| compound | space group | method | atomic volume [Å^3/atom] | measured |
|---|---|---|---|---|
| cubic InNi3 | #221 | r2SCAN | 12.7 | - |
| orthorhombic Ga3Hf2Sc | #38 | r2SCAN | 18.9 | - |
| orthorhombic SnBa2S3F2 | #62 | r2SCAN | 24.0 | volume = 23.65 Å³/atom (diffraction) |
| orthorhombic Ga2Sr2O5 | #61 | HSE06 | 14.4 | - |